r²SCAN predicts that Co2Si-type Pd2Sn has a mean atomic volume of 16.8 Å3/atom.

r²SCAN+U gives Mn2RhGeO6 (R3, no. 146) a mean atomic volume of 10.6 Å3/atom.

r²SCAN gives Sr2LuNbO6 (I4mm, no. 107) a mean atomic volume of 14.2 Å3/atom.

r²SCAN+rVV10 predicts that Ti(SeO3)2 (P2_1, no. 4) has a mean atomic volume of 13.5 Å3/atom. Measurements on Ti(SeO3)2 (P21/c) find a volume of 13.75 Å³/atom (diffraction).

PBE gives Sm3Ni5Zn (P-3m1, no. 164) a mean atomic volume of 16.6 Å3/atom.

PBE predicts that MgV11H8 (P4/mmm, no. 123) has a mean atomic volume of 9.3 Å3/atom.

r²SCAN gives Li7NiN2 (R-3m, no. 166) a mean atomic volume of 14.1 Å3/atom.

PBE predicts that KBiMn2O6 (Ima2) has a mean atomic volume of 12.7 Å3/atom.

r²SCAN gives Na2PdCl5 (P-1, no. 2) (no spin) a mean atomic volume of 24.7 Å3/atom.

r²SCAN predicts that Li8SnSi (I41/a) has a mean atomic volume of 16.8 Å3/atom.

PBE gives tin(II) sulfate (C2, no. 5) a mean atomic volume of 16.0 Å3/atom. In experiments on SnSO4 (Pnma), the volume is 13.87 Å³/atom (diffraction).

PBE gives TaReTe (P4/nmm, no. 129) (no spin) a mean atomic volume of 22.9 Å3/atom.